{"compound": "orthorhombic HfNbO₄", "space_group": "Pmmn", "system": "at 8 GPa", "method": "DFT-PBEsol", "a-axis length [Å]": 3.502, "b-axis lattice constant [Å]": 3.510, "cell length c [Å]": 9.929, "crystal density [g cm⁻³]": 9.126, "mean nearest-neighbour (NN) spacing [Å]": 2.047, "mean distance between the niobium site and the 8 closest atoms [Å]": 2.142}
{"compound": "orthorhombic ordered LiCl₀.₈Br₀.₂", "space_group": "Immm", "method": "DFT-PBEsol", "a-axis length [Å]": 3.628, "b-axis lattice constant [Å]": 5.144, "cell length c [Å]": 18.16, "crystal density [g cm⁻³]": 2.512, "mean nearest-neighbour (NN) spacing [Å]": 2.522, "smallest first-neighbour distance of bromine [Å]": 2.572}
{"compound": "monoclinic SrVSiO₅", "space_group": "C2/c", "method": "PBE+U", "a-axis length [Å]": 6.758, "b-axis lattice constant [Å]": 8.998, "cell length c [Å]": 7.112, "conventional unit cell angle β [degrees]": 113.6}
{"compound": "trigonal HfMoC", "space_group": "P3m1", "method": "DFT-PBEsol", "a-axis length [Å]": 3.109, "cell length c [Å]": 4.962, "crystal density [g cm⁻³]": 11.46, "mean nearest-neighbour (NN) spacing [Å]": 2.169}
{"compound": "monoclinic TiPt₃Si₄", "space_group": "Pm", "system": "at 6 GPa", "method": "DFT-PBE", "a-axis length [Å]": 5.538, "b-axis lattice constant [Å]": 3.515, "cell length c [Å]": 6.150, "crystal density [g cm⁻³]": 10.34, "mean nearest-neighbour (NN) spacing [Å]": 2.446, "smallest first-neighbour distance of platinum [Å]": 2.405}
{"compound": "tetragonal ordered Hf₀.₂₅Zr₀.₅Ti₀.₂₅O₂", "space_group": "P4̄2m", "system": "at 5 GPa", "method": "DFT-PBEsol", "a-axis length [Å]": 5.003, "cell length c [Å]": 5.014, "crystal density [g cm⁻³]": 7.102, "mean nearest-neighbour (NN) spacing [Å]": 1.984, "smallest first-neighbour distance of zirconium [Å]": 2.071, "largest Zr–ligand distance in the first coordination shell [Å]": 2.302}
{"compound": "BiSbSe2Te", "space_group": "R3m", "system": "+1.5% biaxial strain in the (0001) plane", "method": "PBE+D3(BJ)", "a-axis length [Å]": 4.234, "cell length c [Å]": 28.27, "crystal density [g cm⁻³]": 6.995, "mean nearest-neighbour (NN) spacing [Å]": 2.920, "smallest first-neighbour distance of antimony [Å]": 2.838, "largest Sb–ligand distance in the first coordination shell [Å]": 3.152, "experiment": "unstrained BiSbSe2Te (R3m): a = 4.16, c = 29.41 Å (powder XRD of crushed crystals)"}
{"compound": "hexagonal NbSe₂", "space_group": "P6₃/mmc", "system": "at 2 GPa", "method": "PBE+D3(BJ)", "a-axis length [Å]": 3.396, "cell length c [Å]": 11.94, "crystal density [g cm⁻³]": 6.984, "mean nearest-neighbour (NN) spacing [Å]": 2.583, "smallest first-neighbour distance of selenium [Å]": 2.583, "largest Se–ligand distance in the first coordination shell [Å]": 2.583, "experiment": "NbSe2 (P63/mmc) at ambient pressure: a = 3.446, c = 12.554 Å (powder X-ray diffraction), density 6.25 g/cm³"}
{"compound": "monoclinic ScSi₂NbTe₈", "space_group": "Cm", "method": "DFT-PBEsol", "a-axis length [Å]": 15.79, "b-axis lattice constant [Å]": 3.812, "cell length c [Å]": 10.71, "crystal density [g cm⁻³]": 6.261, "mean nearest-neighbour (NN) spacing [Å]": 2.676, "conventional unit cell angle β [degrees]": 90.22}
{"compound": "monoclinic PdPtGe", "space_group": "Pm", "system": "-0.8% biaxial strain in the (010) plane", "method": "DFT-PBE", "a-axis length [Å]": 6.688, "b-axis lattice constant [Å]": 3.588, "cell length c [Å]": 6.726, "crystal density [g cm⁻³]": 13.29, "mean nearest-neighbour (NN) spacing [Å]": 2.531, "smallest first-neighbour distance of platinum [Å]": 2.472}
{"compound": "IrPdNi2Si2Ge2", "space_group": "Pm", "method": "DFT-PBEsol", "a-axis length [Å]": 5.327, "b-axis lattice constant [Å]": 3.457, "cell length c [Å]": 5.989, "crystal density [g cm⁻³]": 9.294, "mean nearest-neighbour (NN) spacing [Å]": 2.349, "conventional unit cell angle β [degrees]": 90.15}
{"compound": "alpha-Ga₄GeO₈", "space_group": "C2/m", "system": "+2% biaxial strain in the (010) plane", "method": "DFT-PBEsol", "a-axis length [Å]": 12.49, "b-axis lattice constant [Å]": 2.981, "cell length c [Å]": 9.598, "crystal density [g cm⁻³]": 5.438, "mean nearest-neighbour (NN) spacing [Å]": 1.872, "smallest first-neighbour distance of gallium [Å]": 1.829, "experiment": "Ga4GeO8 (C2/m): a = 12.169, b = 3.005, c = 9.414 Å (diffraction, on the paper's own axes)"}